Computed values

Compound; Space group; Case; measured; Theory; Remark; Result
ZnHf3; Pmm2; -; -; DFT (PBEsol); -; lowest q = 0 optical phonon frequency ν_opt (minus sign if imaginary) 53.29 cm⁻¹
Ge3Si2C; Imm2; -; -; GFN1-xTB (tight binding); -; density of electronic states g(E) within roughly 0.2 eV on either side of the Fermi level 0.028 states/eV per atom
Mn4Ca3Ge4; I-43m; -; -; DFT (PBE); -; maximum spin magnetic moment on a single atom 1.580 μ_B
Mg7La; P4/mmm; -1% biaxial strain in the (001) plane; -; SevenNet-l3i5 (machine-learned potential); -; lowest q = 0 optical phonon frequency ν_opt (minus sign if imaginary) 83.75 cm⁻¹
NiPdGeSi; Pm; +2% biaxial strain in the (100) plane; -; DFT (PBEsol); -; "cell parameter a 5.351 Å; lattice constant b 3.521 Å; c-axis lattice parameter 6.034 Å; density ρ 7.765 g/cm^3; average nearest-neighbor distance 2.385 Å; shortest center-to-vertex distance in the Ni coordination polyhedron 2.397 Å"
cubic perovskite AlYO3; -; -; AlYO3 (P63/mmc): volume = 12.34 Å³/atom (diffraction); DFT (PBEsol); -; V/N 9.9 Å³ per atom
Bi2Li3PS6; P-3m1; -; -; rev-vdW-DF2; -; electron effective mass 0.25 m_e
fluorite-type LuH2; -; ε_biax = +1% in the (111) plane, all other strains zero; -; DFT (PBEsol); -; lowest q = 0 optical phonon frequency ν_opt (minus sign if imaginary) 966.5 cm⁻¹
La4O4SSe; P2/m; -; -; HSE06 hybrid DFT; -; calculated energy gap 3.77 eV
PtZrS4; P2/m; -; -; RPBE; -; calculated minimum direct band gap 0.840 eV
ordered PbS0.25Se0.75; Pmmm; -; -; vdW-DF-C09; -; calculated minimum direct band gap 0.264 eV
ordered MoS1.5Se0.5; -; 2D sheet; -; revPBE; doubtful; ionization energy 5.40 eV